First-principles data

When MoSnSe4 [Pmmn] is calculated with PET-OMAD-S (machine-learned potential) (remark: doubtful: it includes the strain energy of another functional's geometry), the formation enthalpy is -0.27 eV/atom.
We ran r2SCAN meta-GGA on the (100) surface plane of uranium copper antimonide (UCuSb<sub>2</sub>) [P4/nmm, #129] (8.6 Å film) and found that its average DOS within approximately ±0.2 eV of the Fermi level is 0.647 states/eV per atom, its spin polarization near the Fermi level is 45.70 % and its maximum local spin moment is 2.602 Bohr magnetons.
We ran DFT (PBEsol) on Ir on the Cu site in tetragonal spinel GeCu<sub>2</sub>O<sub>4</sub> (1 in 8) (remark: doubtful: it relaxed to a cell whose proportions differ from the given one's by over 8%) and found that its net spin magnetisation per cell is 0.224 Bohr magnetons and its maximum local spin moment is 0.589 Bohr magnetons.
When Au substituting for Ni (13-fold site) in Fe3Co4Pt3Ni2 [Pm] (1 in 6) is calculated with r2SCAN meta-GGA, the substitution energy E<sub>sub</sub> is 0.67 eV.
When a neutral Zr vacancy (next to 3 C and 3 N) in Zr<sub>3</sub>NbC<sub>2</sub>N<sub>2</sub> [R-3m, #166] (32-atom cell, from the pure elements) is calculated with HSE06 hybrid DFT (remark: doubtful: it includes the strain energy of another functional's geometry), the ΔE<sub>f</sub> is 4.97 eV.
We ran r2SCAN meta-GGA on a (110) thin film of Zr-Pt-Zn-In compound ZrPtZnIn (about 9 Å thick, with Cd for the outermost In) and found that its workfunction is 4.35 eV.
We ran HSE06 hybrid DFT on LiCdPSe<sub>4</sub> [I-4, #82] and found that its a is 6.274 Å, its c is 9.761 Å, its mass per unit volume is 4.029 g/cc, its mean NN distance is 2.323 Å and its minimum interatomic distance is 2.208 Å.
When Br on the Se site (next to 1 La, 3 Na and 2 Y) in sodium lanthanum yttrium selenide (Na<sub>2</sub>LaYSe<sub>4</sub>) [P2/m, #10] (1 in 16) is calculated with HSE06 hybrid DFT, the calculated largest spacing between adjacent energy levels near the Fermi level is 2.725 eV and the calculated E<sub>LUMO</sub> − E<sub>HOMO</sub> is 0.000 eV.
We ran rVV10 on a two-dimensional (2D) nanosheet of Hf<sub>4</sub>ZrS<sub>5</sub>Se<sub>5</sub> [Cm, #8] (2 layers) and found that its VBM depth below vacuum is 5.89 eV.
We ran optPBE-vdW on I substituting for Te in Hf5Te4 [I4/m] (1 in 12) and found that its substitution energy E<sub>sub</sub> is 0.75 eV.
We ran r2SCAN+D3(BJ) on a neutral Se vacancy (site 4 of 4) in NbW2ReSe8 [Imm2] (24-atom cell) and found that its mean radial displacement of the defect's first coordination shell (positive outward) is -0.046 Å and its maximum host-atom displacement is 0.073 Å.
We ran r2SCAN meta-GGA on a (10-10) thin film of Mg-Ni-In compound MgNi<sub>2</sub>In (about 11 Å thick (on the ordered crystal's own axes), with Ga for the outermost In) and found that its calculated band gap is 0.00 eV.
When the (110) surface of Ba2V2O7 [C2/m] (12.3 Å film) is calculated with HSE06 hybrid DFT, the calculated lowest direct bandgap is 5.096 eV. In experiments on bulk Ba2V2O7 (P-1), the band gap is 3.09 eV (powder, UV-visible absorption edge).
We ran r2SCAN meta-GGA on a neutral Ge vacancy (3-fold site) in Ge<sub>2</sub>Si<sub>5</sub>C<sub>5</sub> [P3m1, #156] (48-atom cell) and found that its mean radial displacement of the defect's first coordination shell (positive outward) is 0.122 Å and its maximum host-atom displacement is 0.125 Å.
When Cu<sub>2</sub>HgGeS<sub>2</sub>Se<sub>2</sub> [Fmm2, #42] is calculated with PET-MAD-S 1.6+D3(BJ) (machine-learned potential), the atomic volume is 21.1 Å^3/atom.
We ran PET-MAD-S 1.6 (machine-learned potential) on the Zn-Cd-In-Ga compound Zn<sub>2</sub>CdInGa<sub>2</sub> [P4mm, #99] and found that its mixing enthalpy with respect to P4/nmm ZnInGa and P4/nmm ZnCdGa is 3.568 meV/atom.
We ran DFT (PBEsol) on Sc<sub>8</sub>Si<sub>4</sub>Te<sub>3</sub>Se [R-3m, #166] and found that its bulk modulus is 76 GPa.
When Hg on the Sb site in CuSbSnS<sub>4</sub> [Imma, #74] (1 in 4) is calculated with HSE06 hybrid DFT (remark: doubtful: it includes the strain energy of another functional's geometry), the substitution energy E<sub>sub</sub> is 0.20 eV.
We ran PET-OMat-S (machine-learned potential) on a neutral Au vacancy (8-fold site) in Au-Cu compound Au<sub>6</sub>Cu [P4/mmm, #123] (28-atom cell, Cu-rich) and found that its ΔE<sub>f</sub> is 0.88 eV.
We ran HSE06 hybrid DFT on the (11-20) surface of Y2LuScO6 [P-6m2] (3.6 Å film) and found that its calculated band gap is 4.58 eV.
We ran BLYP on the Y-Pt-Zn-Ga compound Y<sub>2</sub>Pt<sub>3</sub>ZnGa<sub>4</sub> [C222, #21] and found that its average DOS within approximately ±0.4 eV of the Fermi level is 0.512 states/eV per atom.
When kesterite CZGSe is calculated with OFR2 (remark: doubtful: it includes the strain energy of another functional's geometry), the formation enthalpy is -0.38 eV/atom.
When the (110) surface plane of cesium rubidium bromide (CsRb<sub>4</sub>Br<sub>5</sub>) [I4/mmm, #139] (13.9 Å film) is calculated with DFT (PBEsol), the electron affinity is 1.56 eV.
When the (110) surface plane of Ta-Ir-Al compound TaIr<sub>4</sub>Al<sub>5</sub> [P4/mmm, #123] (8.3 Å film) is calculated with r2SCAN+SOC, the workfunction is 4.82 eV.